formula & space group & case & theory & result & measured \\
\hline
orthorhombic PbMg$_2$Se$_2$Te & Immm, #71 & under uniaxial strain of +0.75% in the [001] direction & GLLB-SC & electron band mass 0.36 m₀ & - \\
V$_2$GaC MAX phase & - & - & r²SCAN+D3(BJ)-ATM+SOC & atomic volume 12 Å³/atom & - \\
trigonal Ge$_3$Si$_4$C$_5$ & P3m1, #156 & - & HSE06 hybrid DFT & calculated band-gap energy 0.0 eV & - \\
rhombohedral Ta$_2$WCo$_9$ & R3m, #160 & - & MACE-MPA-0 (machine-learned potential) & atomic volume 12 Å³/atom & - \\
CoAg7 & I4/mmm & - & MACE-MPA-0 (machine-learned potential) & ΔH$_f$ 0.2 eV/atom & - \\
rhombohedral InGaSSe & R3m, #160 & +1.6% biaxial strain parallel to (0001) & CHGNet 0.3.0+D3(BJ) (machine-learned potential) & atomic volume 25 Å³/atom & - \\
orthorhombic ytterbium(II) bromide & Pnnm, #58 & - & r²SCAN+D4 & atomic volume 31 Å³/atom & volume = 33.46 Å³/atom (diffraction) \\
orthorhombic uranium borocarbide & Cmcm, #63 & - & r²SCAN+D3(BJ)+SOC & calculated band-gap energy 0.0 eV & - \\